In experiments on TmBi2O4I (P4/mmm), the volume is 18.01 Å³/atom (diffraction). GGA-PBE gives TmBi₂O₄I [P4/mmm, #123] a volume of 19 Å³/atom.
Experimentally, Fe3O4 (magnetite, Fd-3m) has a density of 5.2 g/cm³ (synthetic). r²SCAN+U gives Fe3O4 [C2/c] a density of 5.12 g/cm³ and an energy above competing phases of 81 meV/atom.
GGA-PBE predicts that rubidium nickel chloride [Pm3̄m, #221] has a formation energy of -1.2 eV/atom.
r²SCAN gives ThMnAl [P4/nmm, #129] a density of 7.71 g/cm³, an energy above competing phases of 61 meV/atom, a cohesive energy of 4.49 eV/atom and a states at Fermi level of 0.55 per eV per atom.